crystal, space group, system, theory, remark, result, observed
ZnSn2O5 (zinc tin oxide), Cmcm, -, rigid-ion Morse (force field), -, cell volume per atom 12.9 Å^3/atom, -
rammelsbergite (nickel diarsenide), -, "(001) facet, slab thickness = 7.1 Å", DFT (PBEsol), -, workfunction 4.90 eV, -
intermetallic VZn3, Pm-3m, "Vac_Zn⁰ center, 32-atom supercell, V-rich conditions", DFT (PBEsol), -, defect formation enthalpy ΔH_f 2.05 eV, -
InGa5N6 (indium gallium nitride), P3m1, "V_N⁰ center (site 1 of 6), supercell size: 36 atoms, reference: pure elements", DFT (PBEsol), -, defect formation enthalpy ΔH_f 3.11 eV, -
MnP-type platinum monogermanide(010) surface, -, slab thickness = 5.5 Å, DFT (PBEsol), -, N(E) within ~0.2 eV of E_F 0.485 states/eV per atom, -
GeSi13, R3m, -, DFT (PBE), -, computed largest energy gap near the Fermi level 0.552 eV; computed occupied-unoccupied gap 0.552 eV, -
KLaPdO3 (potassium lanthanum palladium oxide), C2/m, "(100) facet, slab thickness = 6.5 Å", PBE0@PBE, -, E_vac − E_VBM 4.59 eV, -
Sn2Hf2Se3S5, P1, -, HSE06 hybrid DFT, -, computed largest energy gap near the Fermi level 1.470 eV; computed occupied-unoccupied gap 1.470 eV, -
wurtzite AlN, P63mc, "neutral Al vacancy, under -0.5% of biaxial strain in the (0001) plane, 36-atom cell, N-rich", DFT (PBEsol), -, defect formation enthalpy ΔH_f 6.62 eV, -
Bi2SeS2, Pnma, -, PET-OMat-S (machine-learned potential), -, E_form -0.35 eV atom⁻¹, -
Si3GeC2O2S2, P1, -, DFT-LDA, doubtful: it includes the strain energy of another functional's geometry, ΔH_mix relative to Ge2COS (Cc) and Si2COS (Cc) 5.805 meV/atom, -
vacancy-ordered double perovskite Rb2TeCl6, Fm-3m, "(111) surface, 6.1 Å film", r2SCAN meta-GGA, -, computed VBM–CBM gap 3.02 eV, "bulk Rb2TeCl6 (Fm-3m): optical gap 2.38 eV (300 K, diffuse reflectance)"
VCr2AlO6 (vanadium chromium aluminum oxide), R3, -, r2SCAN meta-GGA, not the ground state, maximum atom-resolved spin moment 2.475 μB, -
InSb3Te6, R3m, "As substituting for Te (site 2 of 6), 1 in 24", r²SCAN+D3(BJ), -, substitutional energy 0.57 eV, -
Hf3P2SeS2, Amm2, -, DFT (PBE), -, ρ_calc 7.696 g cm⁻³; mean distance to the closest neighbouring atom 2.571 Å; a 3.552 Å; lattice constant b 12.54 Å; cell length c 7.174 Å; mean bond length at the S site for 3-fold coordination 2.494 Å, -
ZrSi2N4, P21/m, -, PET-OMat-S (machine-learned potential), -, cell volume per atom 12.6 Å^3/atom, -